Calculated properties

Task: estimate the HSE06+D3 result for carbon bisulfide [Cmce] ((001) in-plane biaxial strain of -0.8%) (remark: doubtful: two programs disagree under rVV10).
Answer: lattice constant c 9.704 Å
In the lab, CS2 (Cmce) shows a = 6.344, b = 5.524, c = 8.997 Å (single crystal, 143 K, single-crystal X-ray diffraction, on the paper's own axes).

Task: estimate the PBEsol+D3(BJ) result for InAlCl6 [C2] (+1.5% uniaxial strain along [100]).
Answer: volume 23.2 Å³/atom

Q: What does r2SCAN-L give for Nb2S8TaW [P-6m2]?
A: The computed band gap is 0.00 eV.

Q: What does r2SCAN+SOC give for As4SeS2 [R-3m] (remark: doubtful: it includes the strain energy of another functional's geometry)?
A: The energy of formation is -0.02 eV/atom.

Task: estimate the Stillinger-Weber (force field) result for HgSeTe4Zn4 [Cm].
Answer: shear modulus (Hill average) 21.82 GPa, Young's modulus (Hill average) 58.07 GPa, Poisson's ratio (Hill average) 0.331, longitudinal speed of sound in a polycrystal 3.726 km/s, transverse speed of sound in a polycrystal 1.875 km/s and elastic Debye temperature 205.8 K

Task: estimate the r2SCAN meta-GGA result for Ge3Se5Sn2 [Immm].
Answer: lattice constant a 4.072 Å, lattice constant b 5.797 Å, lattice constant c 20.52 Å, density 5.830 g/cm³, mean distance to the nearest neighbour 2.840 Å and shortest distance from Ge to its first shell of neighbours 2.815 Å

Task: estimate the HSEsol result for AgRh7 [Fm-3m] ((001) in-plane biaxial strain of +1.2%).
Answer: volume 13.7 Å³/atom

Q: What does r2SCAN+D3(BJ) give for C14H10N4S4 [C2/m] (-1.2% [001] uniaxial strain)?
A: The volume is 10.8 Å³/atom.

Task: estimate the PET-OMat-S (machine-learned potential) result for Al2CoCuRh2Ti2 [P-4m2].
Answer: energy of formation -0.70 eV/atom

Task: estimate the MACE-MPA-0 (machine-learned potential) result for MnCo3 [P63/mmc].
Answer: volume 11.1 Å³/atom

Task: estimate the DFT (PBEsol) result for a 2D form of chromium(III) oxide chloride (+1% in-plane uniaxial strain perpendicular to the shortest lattice vector, other dimensions fixed).
Answer: electron affinity 4.96 eV

Q: What does MACE-MPA-0 (machine-learned potential) give for Ti5Pt4Al [P4/mmm] (remark: doubtful: the cell is unstable against strain in DFT)?
A: The elastic constant C11 is 168.4 GPa, the elastic constant C12 is 183.1 GPa, the elastic constant C13 is 120.0 GPa, the elastic constant C33 is 260.3 GPa and the elastic constant C44 is 54.74 GPa.